Ge2As2O5 [P-3m1], constrained to the Ge2V2O5 lattice by rev-vdW-DF2 -> density of states within about 0.2 eV of the Fermi level 0.752 states/eV per atom
zirconium niobium fluoride (ZrNbF6) [Fm-3m] by r²SCAN+rVV10 (remark: doubtful) -> density of states within about 0.4 eV of the Fermi level 0.827 states/eV per atom
chalcopyrite MgSiAs2 [I-42d] by PBEsol -> electron effective mass 0.34 m_e
CaLa2FeO6 [R-3] by PBEsol -> lattice constant a 5.765 Å, lattice constant c 13.22 Å, density 6.151 g/cm³, mean distance to the nearest neighbour 2.025 Å, shortest distance from Fe to its first shell of neighbours 1.891 Å, longest distance from Fe to its first shell of neighbours 1.891 Å
Ge3Si [R3m] by SevenNet-l3i5 (machine-learned potential) -> volume 22.8 Å³/atom
CuAu-ordered GaInP2 by PBEsol -> elastic Debye temperature 350.2 K
hexagonal Li3Sb, at 1.5 gigapascals by LDA (VWN) -> calculated smallest direct gap 1.921 eV [lab value: Li3Sb (Fm-3m): smallest direct gap = 3.1 eV (film, optical)]
beta-Cu2Se by LDA -> formation energy 0.03 eV/atom [lab value: formation enthalpy = -55 kJ/mol (α cubic)]